DFT results

Compound, Space group, Functional, Volume [Å³ per atom], expt.
BaPbHf2O6, P4/mmm, SCAN, 14, -
ordered BaZr0.5Ti0.5O3, Fm-3m, SevenNet-0 (machine-learned potential), 14, -
beta-LaSc3B4O12, R32, PET-OMat-S (machine-learned potential), 11, LaSc3B4O12 (Cc): volume = 11.10 Å³/atom (diffraction)
FeNiPt2, P4/mmm, PET-OMat-S (machine-learned potential), 13, -